Task: estimate the PBE+D3 result for Si2GeO6 (C2).
Answer: theoretical minimum direct energy gap 4.729 eV

Q: What does DFT (PBEsol) give for orthorhombic CuInSSe (Pmm2) (remark: doubtful: the gap is so narrow that the bands may be crossed or inverted)?
A: The theoretical VBM–CBM gap is 0.0 eV.
In experiments on CuInSSe (alloy, I-42d), the band gap is 1.2 eV.

Task: estimate the rev-vdW-DF2 result for tetragonal BePb4SSe4 (I4mm) (at p = 3 GPa).
Answer: cell volume per atom 25 Å³/atom

Q: What does DFT (PBEsol) give for trigonal BaCd2P2 (P-3m1) (lattice parameters set to BaCd2As2 values)?
A: The Hill shear modulus is 30.55 GPa, the VRH Young's modulus is 73.31 GPa, the elastic constant C11 is 84.38 GPa, the elastic constant C12 is 16.21 GPa and the elastic constant C13 is 20.98 GPa.

Q: What does DFT (PBE) give for trigonal In3Ni2 (P-3m1)?
A: The cell volume per atom is 18 Å³/atom.
Experimentally, it has a volume of 17.65 Å³/atom (diffraction).

Q: What does DFT (PBEsol) give for tetragonal B2Fe4MnP (I4/mcm) (ε_biax = -4.5% in the (100) plane)?
A: The D(E) averaged from about 0.4 eV below to about 0.4 eV above E_F is 0.921 states/eV per atom, the spin polarization P close to the Fermi level is -17.56 %, the highest spin magnetic moment among all atomic sites is 1.607 μB, the strain energy per atom is 41.08 meV per atom and the ⟨σ_∥⟩ (tension positive) is -15.17 GPa.

Task: estimate the DFT (PBE) result for Pb2HfTiO6 (P4/mmm).
Answer: cell volume per atom 13 Å³/atom

Task: estimate the mBJ result for CdHg2Se3 (C222).
Answer: theoretical VBM–CBM gap 0.7 eV

Task: estimate the LAK result for rhombohedral C2SiZr (R3m) (at p = 5 GPa).
Answer: m_e* 0.74 m_e

Q: What does DFT (PBEsol) give for tetragonal AsLiN4NaP (I-4) (+1.5% strain applied along the [001] axis)?
A: The m_e* is 0.52 m_e.

Task: estimate the DFT (PBE) result for orthorhombic Mn3SiZr2 (Ama2).
Answer: length of lattice vector a 8.111 Å, b-axis lattice constant 8.713 Å and unit-cell parameter c 4.955 Å

Q: What does MACE-MPA-0 (machine-learned potential) give for orthorhombic Co2HfMoSi2 (Pmn21)?
A: The cell volume per atom is 13 Å³/atom.